Compound	Symmetry	Functional	Result	experimental value
Bi2Te3 (bismuth telluride)	R-3m, No. 166	r2SCAN+D4	atomic volume 35.3 Å3/atom	volume 33.95 Å³/atom (diffraction)
trigonal tellurium	P3221, No. 154	PBE+D3(BJ)	elastic modulus C44 51.61 GPa; Poisson's ratio ν_H in the Hill approximation 0.228; polycrystalline longitudinal elastic wave velocity v_l 3.316 km/s; isotropic aggregate V_S 1.969 km/s; elastic-constant Debye temperature T_D 204.9 K	C44 30.9 GPa (at room temperature, on a single crystal), Poisson's ratio 0.33 (hexagonal), longitudinal speed of sound 2610 m/s, transverse speed of sound 1.41 km/s (polycrystal, 98% dense, ultrasonic pulse-echo), Debye temperature 153 K (low temperature limit)